Calculated properties

B2 RhFe (space group Pm-3m)
functional: PBE
net magnetic moment μ: 2.10 μB per atom
lab value: saturation moment per atom = 1.85 μB (CsCl-type, polycrystal, 52.0 at.% Rh; high-temperature ferromagnetic phase, extrapolated to 0 K, magnetization)

W2V2Se3Te5 (space group P3m1), no spin
functional: PBE
remark: doubtful: it includes the strain energy of another functional's geometry
energy relative to the ferromagnetically initialized configuration: 91.92 meV per V atom

SnSi3C4 (space group P-43m), +1.6% uniaxial strain along [111]
functional: LDA
frequency of the lowest Γ-point optical mode (negative values denote imaginary frequencies): 221.2 cm^-1
direction-averaged optical dielectric constant: 7.886
static refractive index n(0) averaged over directions: 2.808

CrMo₂WN₄ (space group P3m1), -0.5% biaxial strain in the (0001) plane
functional: PBE
remark: doubtful
density of states N(E) averaged over approximately EF ± 0.2 eV: 0.486 states/eV per atom
elastic strain energy: 1.196 meV per atom
average in-plane stress (σxx + σyy)/2 (tensile > 0): -3.602 GPa

anti-NiAs-type NbN, +1% biaxial strain in the (0001) plane
functional: PBEsol
average volume per atom: 10.6 Å³/atom
lab value: unstrained NbN (P63/mmc): volume = 10.55 Å³/atom (diffraction)

B8N6PAs (space group Pmm2), at 3 GPa
functional: GFN1-xTB (tight binding)
average volume per atom: 9.5 Å³/atom

Fe₂AsI (space group P-6m2)
functional: PET-OMat-S (machine-learned potential)
bulk modulus: 45 GPa

ScInO3 (space group R3c)
functional: PBEsol
remark: without LO-TO splitting
top zone-centre optical mode: 624 cm^-1

AlInBN₃ (space group P3m1)
functional: MACE-MPA-0 (machine-learned potential)
remark: without LO-TO splitting
top zone-centre optical mode: 1074 cm^-1

In₄NPAs₂ (space group Pm), -1.2% uniaxial strain along [010]
functional: PBE
elastic strain energy: 0.959 meV per atom
longitudinal stress in uniaxial tension (+) or compression (−): -0.970 GPa

SnPbSSe (space group P4/mmm)
functional: LDA
average volume per atom: 25.3 Å³/atom

rock salt ScSe
functional: LDA
average volume per atom: 19.1 Å³/atom
lab value: volume = 20.09 Å³/atom (diffraction)